DFT results

When IrRhAl2 in P4/mmm (+2% biaxial strain in the (001) plane, other dimensions held) is calculated with PET-OMat-S (machine-learned potential), the wavenumber of the lowest-lying optical phonon at the Brillouin zone centre (negative if imaginary) is 108.8 cm^-1.

When monoclinic MgZn3S2Se2 in Pm, No. 6 (+1.2% [001]/[100] shear strain) is calculated with RPBE, the strain energy per atom is 0.204 meV/atom and the τ is 0.222 GPa.

We ran r2SCAN+D3(BJ) on monoclinic Hf2TiS3Se3 in Cm, No. 8 (ε_biax = +0.75% in the (001) plane) and found that its longest Hf–X distance (X = first-shell neighbor) is 2.656 angstrom and its perpendicular strain ε⊥ along the (001) normal is -0.345 %.

We ran DFT-HSE06 on a sheet of ZrSeTe (on the lattice of MoSeTe) (remark: doubtful: this k-mesh is coarse for a metal) and found that its work function Φ is 5.19 eV.

We ran SevenNet-0 (machine-learned potential) on orthorhombic TaNb3Co12 in Pmm2, No. 25 (remark: without LO-TO splitting) and found that its highest-frequency Γ mode without LO–TO splitting is 235 cm^-1.

We ran Stillinger-Weber (force field) on cubic Cd4S3Se in P-43m, No. 215 (-1% uniaxial strain parallel to [110]) and found that its strain energy per atom is 0.794 meV/atom and its uniaxial stress (tension positive) is -0.999 GPa.

When RuCoSi4 in R-3m (at 4 GPa) is calculated with DFT-PBEsol, the mean atomic volume is 13.3 A^3/atom.

We ran GW (G0W0 from PBE) on ScInAlN3 in Imm2 (-1.5% uniaxial strain along [001]) and found that its calculated bandgap is 3.24 eV.

When rhombohedral Li2OsFeN6 in R-3, No. 148 is calculated with MACE-MPA-0 (machine-learned potential), the mean atomic volume is 9.8 A^3/atom.

We ran optB88-vdW on cubic BaTaO3 in Pm-3m, No. 221 and found that its electronic density of states near the Fermi level (within about 0.2 eV) is 0.241 states/eV per atom, its Hill-averaged shear modulus GH is 101.3 GPa, its polycrystalline Young's modulus (Hill) is 256.6 GPa, its c11 is 356.1 GPa, its c12 is 97.12 GPa and its c44 is 85.87 GPa.

When cubic zinc thioaluminate in Fd-3m, No. 227 (+1.6% uniaxial strain parallel to [110]) is calculated with DFT-PBE, the mean atomic volume is 18.5 A^3/atom. Experiment gives unstrained ZnAl2S4 (Fd-3m) a volume of 17.88 Å³/atom (diffraction).

When monoclinic InGa3P3As in Cm, No. 8 is calculated with GFN1-xTB (tight binding), the mean atomic volume is 23.3 A^3/atom.

We ran LDA+U on rhombohedral K2MgC2O6 in R-3m, No. 166 (remark: doubtful) and found that its hole effective mass (harmonic mean over directions) is 1.612 m_e.

When monoclinic Al8Se5S3 in Pm, No. 6 is calculated with r2SCAN+rVV10 (remark: doubtful: it includes the strain energy of another functional's geometry), the enthalpy of formation is -0.91 eV per atom.

When a sheet of Ge2SSe (+1% biaxial strain in its plane) is calculated with PET-MAD-S 1.6 (machine-learned potential) (remark: doubtful: it relaxed to a cell whose proportions differ from the given one's by over 8%), the strain energy per atom is 1.147 meV/atom and the average in-plane stress (tensile positive) is 0.418 N/m.

We ran non-SCC DFTB (tight binding) on moganite (silicon dioxide) and found that its mean atomic volume is 12.5 A^3/atom. As measured, it has a volume of 12.67 Å³/atom (298 K, diffraction).

When GeHf3O8 in Pmmm is calculated with HSE06@PBE, the calculated minimum direct band gap is 3.059 eV.

We ran PET-OMat-S (machine-learned potential) on rhombohedral MnCdC2O6 in R-3, No. 148 and found that its mean atomic volume is 11.4 A^3/atom.

When In2Ga2Al3P7 in I-4m2 (-3% uniaxial strain along [001]) is calculated with DFT-r2SCAN, the hole effective mass (harmonic mean over directions) is 0.406 m_e.

We ran DFT-PBE on rhombohedral RbLiTa2O6 in R3m, No. 160 and found that its effective mass of electrons is 0.70 m_e.

When WMoSe3Te in P3m1 is calculated with MACE-MPA-0 (machine-learned potential) (remark: doubtful: it includes the strain energy of another functional's geometry), the enthalpy of formation is -0.46 eV per atom.

When BiScO3 in P4mm (at 5 GPa) is calculated with DFT-PBE, the calculated minimum direct band gap is 2.364 eV.

We ran SevenNet-0 (machine-learned potential) on orthorhombic TaNb5N6 in Imm2, No. 44 (-1% uniaxial strain parallel to [001]) and found that its mean atomic volume is 11.0 A^3/atom.

We ran DFT-PBEsol on tetragonal nickel monoaluminide in P4/nmm, No. 129 and found that its ρλ perpendicular to the c-axis is 7.216 10⁻¹⁶ Ω m² and its ρ0λ along c is 10.06 10⁻¹⁶ Ω m².